1T'-TaTe2 in C2/m; r2SCAN+SOC; density of states N(E) averaged over approximately EF ± 0.4 eV 0.379 states/eV per atom
Cu2 Ge1 S2 Te1 in Imm2, no. 44, (100) facet, 7.8 Å thick film; r²SCAN; avg. NN distance rNN 2.280 Å; z_max − z_min of the slab's atomic positions 6.666 Å; shortest interatomic distance d_min 2.169 Å
Bi3 Cl4 Sb1 Se4 in Cm, no. 8; rVV10; effective mass of electrons 0.28 m_0
perovskite RbCaH3, substitutional Ag impurity at the Ca site (AgCa), 1 out of 8; PET-OMat-S (machine-learned potential); energy of substitution 3.5 eV
Al1 B2 P3 in P3m1, no. 156, substitutional Si impurity at the P site (SiP) (site 4 of 6), 1 out of 18; PBEsol; energy of substitution 1.6 eV
MnFe2Co3Ni6 intermetallic in P2/m, no. 10, neutral missing Fe atom (VFe), simulation box of 24 atoms; HSE06; largest local magnetic moment (spin contribution) 3.756 μ_B
MgGeO3 ilmenite, substitutional W impurity at the Ge site (WGe), 1 out of 8; r2SCAN+D3(BJ)-ATM; calculated largest gap near EF 3.396 eV; vs experiment: undoped MgGeO3 (Pbca): optical gap = 5.68 eV (polycrystal, 295 K, diffuse reflectance)
cesium manganese hydride (Cs3MnH5) in I4/mcm, no. 140, substitutional K impurity at the Cs site (KCs) (8-fold site), 1 out of 12; LDA; total spin magnetic moment of the cell 20 μ_B; largest local magnetic moment (spin contribution) 4.403 μ_B
titanium molybdenum silicide (Ti4MoSi3) in Cmmm, no. 65, neutral Ti-on-Mo antisite defect (TiMo), 32 atoms per supercell, pure elements as reference; PBEsol; defect formation energy -0.2 eV
AuCu2Zn in I-4m2, (100) surface, 9.4 Å film; HSEsol (remark: doubtful); density of states N(E) averaged over approximately EF ± 0.2 eV 0.203 states/eV per atom
Li2IrCl6 in R-3, sheet, 1 layer; r²SCAN (remark: doubtful: it includes the strain energy of another functional's geometry); formation energy -1.3 eV/atom
C3 Nb2 Si1 V2 in P3m1, no. 156; PBEsol; K0 252 GPa
IrNi2RuCu2 intermetallic in C2/m, no. 12; r²SCAN (remark: doubtful: it includes the strain energy of another functional's geometry); formation energy 0.1 eV/atom
Sc2Fe3Cu intermetallic in P63/mmc, no. 194, (10-10) facet, 4.2 Å thick film; r²SCAN; calculated band-gap energy 0.0 eV
Ge2 Nb1 O6 Y1 in Amm2, no. 38; HSE06; unit-cell edge length a 7.915 Å; b lattice parameter 6.286 Å; c-axis lattice parameter 6.100 Å; volumetric mass density 4.629 g/cc; avg. NN distance rNN 1.901 Å; shortest interatomic distance d_min 1.778 Å
Al6 Ga1 P6 Sb1 in Cm, no. 8, substitutional In impurity at the Al site (InAl) (site 4 of 6), 1 out of 18; SevenNet-0 (machine-learned potential); energy of substitution 0.6 eV
D019 Fe3Ge in P63/mmc, (10-10) surface, 8.8 Å film; HSE06; magnetic moment per atom 2.0 Bohr magnetons per atom
corundum-type In2O3, substitutional Au impurity at the In site (AuIn), 1 out of 12; LDA (remark: doubtful: it includes the strain energy of another functional's geometry); energy of substitution 5.5 eV
calcium scandium hafnium arsenide (Ca3Sc2HfAs6) in C2/m, no. 12, (010) facet, 5.9 Å thick film; optPBE-vdW; density of states N(E) averaged over approximately EF ± 0.2 eV 0.560 states/eV per atom
Cs1 P1 S1 Se2 in Immm, no. 71, (110) facet, 22.7 Å thick film; HISS; electron affinity (EA) 2.9 eV
scandium aluminum tungsten oxide (Sc3Al3WO12) in R3, no. 146, neutral missing Al atom (VAl), simulation box of 38 atoms; PBEsol; total spin magnetic moment of the cell 1 μ_B; largest local magnetic moment (spin contribution) 0.544 μ_B
SrLaNiO4 in I4mm, (100) surface, 7.6 Å film; r²SCAN; magnetic moment per atom 0.1 Bohr magnetons per atom
sodium lanthanum tungsten oxide (Na5LaW4O16) in I41/a, no. 88, substitutional Cd impurity at the Na site (CdNa) (6-fold site), 1 out of 10; PBEsol; total spin magnetic moment of the cell 1 μ_B; largest local magnetic moment (spin contribution) 0.191 μ_B
ordered NaAl0.75Ga0.25PH in Cm, no. 8; PBEsol; formation energy -0.4 eV/atom